Calculated properties

Crystal & Space group & Case & Method & Result & experimental value \\
\hline
GeSiAs2Cl2 & C2 & +2.25% biaxial strain in the (001) plane & PBE+D3(BJ) & longest distance from Cl to its first shell of neighbours 2.093 Å; strain normal to the (001) plane -2.130 % & - \\
Ag3AsSe3 & R3c & at 3 GPa & DFT (r2SCAN) & change in volume -8.181 % & - \\
Ge1 Ni2 Si1 & Pmc2$_{1}$, no. 26 & -0.5% (010) biaxial strain & PET-MAD-S 1.6 (machine-learned potential) & volume 12.6 Å³/atom & - \\
alpha-Bi & - & - & DFT (r2SCAN) & volume 36.7 Å³/atom & volume = 35.38 Å³/atom (diffraction) \\
B20 CoGe & P213 & +5.4% shear strain between [001] and [110] & DFT (PBEsol) & mean distance to the nearest neighbour 2.354 Å; shortest distance from Ge to its first shell of neighbours 2.325 Å; longest distance from Ge to its first shell of neighbours 2.911 Å & - \\
tungsten molybdenum selenide (W$_{3}$MoSe$_{8}$) & Pmm2, no. 25 & +1.5% (010) biaxial strain & PBE+D3(BJ) & lattice constant a 3.326 Å; lattice constant b 12.68 Å; lattice constant c 5.762 Å; density 8.738 g/cm³; mean distance to the nearest neighbour 2.540 Å; shortest distance from Se to its first shell of neighbours 2.536 Å & - \\
sodium magnesium selenide (Na$_{2}$MgSe$_{2}$) & Ibam, no. 72 & +1.2% axial strain in the [001] direction & PET-OMat-S (machine-learned potential) & volume 26.3 Å³/atom & - \\
gallium aluminum indium oxide (Ga$_{2}$AlInO$_{6}$) & Cm, no. 8 & - & DFT (PBE) & volume 11.6 Å³/atom & - \\